formula & symmetry & system & method & remark & result & expt. \\
\hline
Ca2AuAg & Fm-3m & - & PET-OMAD-S (machine-learned potential) & - & V/N 23 Å³ per atom & - \\
ordered In$_{0.5}$Al$_{0.5}$N & #156 & - & LAK & - & directionally averaged hole effective mass (harmonic mean) 0.546 m_0 & - \\
ordered Hf$_{0.5}$Zr$_{0.5}$O$_{2}$ & #88 & +3% biaxial strain in the (001) plane & r²SCAN & doubtful & directionally averaged hole effective mass (harmonic mean) 1.373 m_0 & - \\
ZnLi & #166 & - & PET-OMat-S (machine-learned potential) & - & E$_{f}$ -0.1 eV atom⁻¹ & - \\
SnGe$_{6}$Pb & #6 & -2% biaxial strain in the (100) plane & PBE & - & V/N 27 Å³ per atom & - \\
In3AlN4 & Pm & +2% uniaxial strain along [100] & PBEsol & - & V/N 14 Å³ per atom & - \\
SnCe$_{2}$S$_{5}$ & #55 & - & LDA & - & d$_{max}$ from S to its first coordination shell 2.757 Å & - \\
BiGaO$_{4}$ & #152 & +1.5% biaxial strain in the (0001) plane & PBE & doubtful & directionally averaged hole effective mass (harmonic mean) 5.459 m_0 & - \\
AlGa$_{2}$B$_{2}$N$_{5}$ & #44 & - & rVV10 & - & compression modulus 224 GPa & - \\
ZnSiO3 & Pnma & - & revPBE+D3(BJ) & - & electron effective mass m* 0.30 m_0 & - \\
AlBN2 & P3m1 & -1% biaxial strain in the (0001) plane & PBEsol & without LO-TO splitting & highest optical phonon frequency at Γ 1021 1/cm & - \\
α-silicon nitride & - & - & HSE06@PBE & - & calculated bandgap 6.1 eV & optical gap = 5.6 eV (powder, diffuse reflectance edge) \\